Computed values

Co2ZrSi2 (space group I4/mmm), at 10 GPa / PET-OMAD-S (machine-learned potential) / mean atomic volume: 13 Å³/atom
cubic rhenium trioxide (space group Pm-3m), -2.25% uniaxial strain parallel to [110] / DFT-r2SCAN / mean atomic volume: 13 Å³/atom; vs observed: unstrained ReO3 (Pm-3m): volume = 13.02 Å³/atom (diffraction)
D022 NbAl3 (space group I4/mmm), at 5 GPa / DFT-r2SCAN / mean atomic volume: 15 Å³/atom
Heusler ScPd2Al (space group Fm-3m) / rev-vdW-DF2 / mean atomic volume: 16 Å³/atom
Ga (space group Cmce), -1% uniaxial strain along [100] / DFT-r2SCAN / mean atomic volume: 19 Å³/atom; vs observed: unstrained Ga (Cmce): volume = 19.47 Å³/atom (diffraction)
Ti2AlN (space group P63/mmc), +0.5% biaxial strain in the (0001) plane / CHGNet 0.3.0 (machine-learned potential) / mean atomic volume: 13 Å³/atom
3C-silicon carbide, -2% uniaxial strain parallel to [110] / DFT-PBEsol / mean atomic volume: 10 Å³/atom; vs observed: unstrained SiC (F-43m): volume = 10.35 Å³/atom (diffraction)
C3 Si2 W1 (space group P3m1) / DFT-r2SCAN / mean atomic volume: 11 Å³/atom
Cd2 S1 Te1 (space group Cm) / Stillinger-Weber (force field) / mean atomic volume: 29 Å³/atom
rock salt magnesium sulfide (space group Fm-3m), +3% uniaxial strain parallel to [110] / DFT-r2SCAN / mean atomic volume: 18 Å³/atom; vs observed: unstrained MgS (Fm-3m): volume = 17.61 Å³/atom (diffraction)
Al1 Cu1 Ti1 (space group I4mm) / DFT-PBE / mean atomic volume: 15 Å³/atom
Ni2 Pt3 (space group P-3m1) / DFT-PBE / mean atomic volume: 15 Å³/atom